Computed values

Within LDA, Fe4SnGe7 (Amm2, No. 38) (+2% biaxial strain in the (100) plane, other dimensions held) is found to have a total magnetic moment per atom of 0.47 μB/atom.
YSnPI2 (P-6m2, No. 187) (at 6 GPa) was studied in LDA, where its theoretical band gap E_g equals 0.00 eV.
Within r2SCAN+rVV10, fcc La (Fm-3m) is found to have a mean Fermi velocity ⟨v_F⟩ of 4.443 10⁵ m/s, a Voigt–Reuss–Hill shear modulus of 11.63 GPa, a Young's modulus E in the Hill approximation of 30.60 GPa, an energy with respect to the hexagonal close-packed structure of -16.18 meV per atom, a Hill-averaged Poisson ratio of 0.315 and an isotropic aggregate V_P of 2.587 km/s. As measured, it has a Poisson's ratio of 0.28 (fcc, polycrystal, derived from measured elastic moduli). As measured, La (P63/mmc) has a Young's modulus of 39 GPa (polycrystal, 298 K, as-cast ingot with voids and Si impurity, tensile test). As measured, La (dhcp, P63/mmc) has a shear modulus of 14.9 GPa. As measured, La (hexagonal, P63/mmc) has a longitudinal speed of sound of 2770 m/s (293 K).
Within PBE, In2GaAlN4 (Pm, No. 6) (+2% biaxial strain in the (010) plane) is found to have a unit-cell parameter a of 5.578 Å, a length of lattice vector b of 3.308 Å, a lattice parameter c of 5.983 Å, a theoretical density of 5.752 g/cm^3, an average nearest-neighbor distance of 2.009 Å and a shortest N–neighbor distance in the first coordination shell of 1.924 Å.
Sr2NiWO6 (strontium nickel tungstate) (I4/m, No. 87) was studied in r2SCAN, where its volume equals 12.3 A^3/atom. As measured, it has a volume of 12.22 Å³/atom (diffraction).
YScInN3 (P3m1) was studied in r2SCAN (remark: doubtful: it includes the strain energy of another functional's geometry), where its E_form equals -1.32 eV per atom.
Within r2SCAN, LaY5Al2O12 (Cm, No. 8) is found to have an effective mass of electrons of 0.57 m_e.
Within PET-OMat-S (machine-learned potential), rock-salt silver(I) chloride (Fm-3m, No. 225) (+1% biaxial strain in the (001) plane) is found to have a volume of 22.1 A^3/atom. Experimentally, unstrained AgCl (Fm-3m) has a volume of 21.33 Å³/atom (diffraction).
HfWSbP (Imm2, No. 44) was studied in PBE, where its unit-cell parameter a equals 3.424 Å, its length of lattice vector b equals 3.654 Å, its lattice parameter c equals 12.08 Å, its theoretical density equals 11.31 g/cm^3, its average nearest-neighbor distance equals 2.585 Å and its shortest Sb–neighbor distance in the first coordination shell equals 2.766 Å.
NaCl-type rubidium bromide was studied in PBE, where its effective mass of electrons equals 0.39 m_e.
Within EAM (force field), FeCo3 (Pmm2, No. 25) (-0.5% biaxial strain in the (001) plane) is found to have a volume of 11.1 A^3/atom.
ZrMoN2 (P-3m1, No. 164) was studied in PBE, where its E_form equals -0.81 eV per atom.